Simulation summary

When CsZn4P3 (P4/mmm) is measured, a = 4.085, c = 10.333 Å (200 K, diffraction). r2SCAN meta-GGA gives tetragonal CsZn4P3 (#123) a lattice constant a of 4.059 Å and a lattice constant c of 10.41 Å.
DFT (PBEsol) gives the (110) surface plane of orthorhombic ordered Cd0.5Zn0.5S (#26) (3.4 Å thick layer) an electron affinity of 3.54 eV.
M11 predicts that Yb2O2S (P-3m1) (remark: 4f levels left out) has a theoretical band gap of 8.67 eV.
r2SCAN meta-GGA gives orthorhombic Hf2Ti4SiGeO16 (#71) an onset of strong absorption (10 per μm) of 3.440 eV, a reflectance at 589 nm of 18.05 %, a refractive index at 589 nm of 2.477, an extinction coefficient at 589 nm of 0.000, a refractive index at 193 nm of 2.468 and an extinction coefficient at 193 nm of 1.026.
rev-vdW-DF2 gives a sheet of CdCl2-type CoCl2 (R-3m) (3 layers) a net magnetic moment of 1.00 μB per atom.
DFT-LDA predicts that tungsten at the tantalum position in orthorhombic Zr3TaSi2 (#42) (1-in-6 replacement) has a density of states within about 0.4 eV of the Fermi level of 0.496 states/eV per atom.
WC predicts that monoclinic Pb3SSe2 (#11) has a theoretical smallest direct gap of 0.280 eV.
HISS gives cubic TaCoNiAl (#216) a theoretical band gap of 0.00 eV.
HSE06 hybrid DFT predicts that neutral antisite germanium on the silicon sublattice (site 6 of 6) in rhombohedral GeSi5 (#146) (in the silicon-rich limit, using a cell of 48 atoms) (remark: doubtful: it includes the strain energy of another functional's geometry) has a formation energy of -0.09 eV.
r2SCAN+rVV10 gives gallium at the cobalt position in natrochalcite-type NaH3Co2Mo2O10 (1-in-4 replacement) a substitution energy of -0.98 eV.
HSE06 hybrid DFT predicts that the (100) surface plane of tetragonal Nb5W2 (#139) (6.4 Å thick layer) has a work function of 3.71 eV.
OFR2 predicts that tungsten at the aluminum position in cubic manganese aluminum (MnAl) (#221) (25% W-doped) has a density of states within about 0.4 eV of the Fermi level of 0.680 states/eV per atom, a spin polarisation near the Fermi level of -87.60 %, a net spin moment of the cell of 5 μB and a largest spin moment on one atom of 1.374 μB.